Calculated properties

Crystal  Space group  System  measured  Functional  Remark  Result
TiMoTe4  Pmmn, orthorhombic  -  -  DFT-LDA  -  density of states within about 0.4 eV of the Fermi energy 0.760 states/eV per atom
Cd3HgSb4As4  R3m  +3% biaxial strain in the (0001) plane  -  r²SCAN  -  density of states within about 0.4 eV of the Fermi energy 0.373 states/eV per atom; mean in-plane stress (negative in compression) 2.170 GPa
TiMo3Se2Te6  P3m1, trigonal  uniaxial [1-100] strain of +2%  -  DFT-LDA  -  density of states within about 0.4 eV of the Fermi energy 0.304 states/eV per atom
PtAu  P4/nmm, tetragonal  periodic 2/2 multilayer  -  DFT-LDA  -  density of states within about 0.4 eV of the Fermi energy 0.893 states/eV per atom
titanium(II) selenide  Pnma, orthorhombic  -  -  TPSS  -  density of states within about 0.4 eV of the Fermi energy 0.621 states/eV per atom
tantalum disilicide  Fddd, orthorhombic  -  -  GGA-PBEsol  -  density of states within about 0.4 eV of the Fermi energy 0.305 states/eV per atom; highest Γ-point phonon frequency of the simulation cell 420.0 cm⁻¹
Sc2NbPt6Ni3  C2/m, monoclinic  -  -  vdW-DF-cx  -  density of states within about 0.4 eV of the Fermi energy 0.510 states/eV per atom
CaNi3Al2  P6/mmm  -  -  GAM  -  density of states within about 0.4 eV of the Fermi energy 0.506 states/eV per atom
spinel MgV2O4  Fd-3m, cubic  uniaxial [001] strain of +1.6%  MgV2O4 (Fd-3m): ordered moment = 0.47 μB (for V, the component along c, at a low temperature, by neutron diffraction, on a single crystal)  MS-B86bl  not the ground state  density of states within about 0.4 eV of the Fermi energy 0.479 states/eV per atom; spin polarization near the Fermi level 99.48 %; maximum local spin moment 1.860 μB
iron monosilicide  Pm-3m, cubic  -  -  GGA-PBEsol  doubtful: the average over energy may be far from the value at the Fermi level itself, and can even change the other way  density of states within about 0.4 eV of the Fermi energy 0.499 states/eV per atom
Pd5Hg  C2/m, monoclinic  -  -  r²SCAN  -  density of states within about 0.4 eV of the Fermi energy 1.212 states/eV per atom; highest Γ-point phonon frequency of the simulation cell 202.2 cm⁻¹
η-trimanganese dinitride  -  -  ordered moment = 3.4 μB (for Mn, 11 K, neutron powder diffraction)  r2SCAN+rVV10  -  density of states within about 0.4 eV of the Fermi energy 0.318 states/eV per atom; maximum local spin moment 3.503 μB
Au2InO4  I41/a  on the lattice of Cu2InO4  -  optB88-vdW  -  density of states within about 0.4 eV of the Fermi energy 0.411 states/eV per atom
Ca3W2N6  I4/mmm, tetragonal  -2.4% equibiaxial strain in (001)  -  MS2  -  density of states within about 0.4 eV of the Fermi energy 0.097 states/eV per atom
Ta3Ga2B2  Immm, orthorhombic  -  -  r2SCAN+SOC  -  density of states within about 0.4 eV of the Fermi energy 0.333 states/eV per atom
A15 Ti3Ir  -  -  -  GGA-PBEsol  -  density of states within about 0.4 eV of the Fermi energy 1.302 states/eV per atom
Zr3C2P  P63/mmc, hexagonal  -  -  HSE12s  -  density of states within about 0.4 eV of the Fermi energy 0.207 states/eV per atom
ScTiAl6  Fm-3m, cubic  -  -  r²SCAN  -  density of states within about 0.4 eV of the Fermi energy 0.393 states/eV per atom; polycrystalline shear modulus in the Voigt-Reuss-Hill approximation 78.29 GPa; E_VRH 188.0 GPa; highest Γ-point phonon frequency of the simulation cell 376.1 cm⁻¹; TiAl3–ScAl3 mixing energy (Pm-3m endmembers as reference) 8.373 meV per atom; isotropic Poisson ratio (VRH) 0.201
Ta2NbIrNi2  I4mm, tetragonal  -  -  HSE  -  density of states within about 0.4 eV of the Fermi energy 0.677 states/eV per atom; Nb3IrNi2–Ta3IrNi2 mixing energy (P4/mmm endmembers as reference) -3.748 meV per atom
Pd3Pt5  Amm2, orthorhombic  -  -  HSE  -  density of states within about 0.4 eV of the Fermi energy 1.091 states/eV per atom; highest Γ-point phonon frequency of the simulation cell 228.6 cm⁻¹
AuIn  P4/nmm, tetragonal  -  -  r²SCAN  -  density of states within about 0.4 eV of the Fermi energy 0.283 states/eV per atom
Mg2Sc4Pd3Zn3  Imm2, orthorhombic  -  -  HISS  -  density of states within about 0.4 eV of the Fermi energy 0.432 states/eV per atom
delta′-NbN  P63/mmc  -  -  rVV10  -  density of states within about 0.4 eV of the Fermi energy 0.233 states/eV per atom
Zr2CB  P4mm, tetragonal  -  -  vdW-DF2  -  density of states within about 0.4 eV of the Fermi energy 0.415 states/eV per atom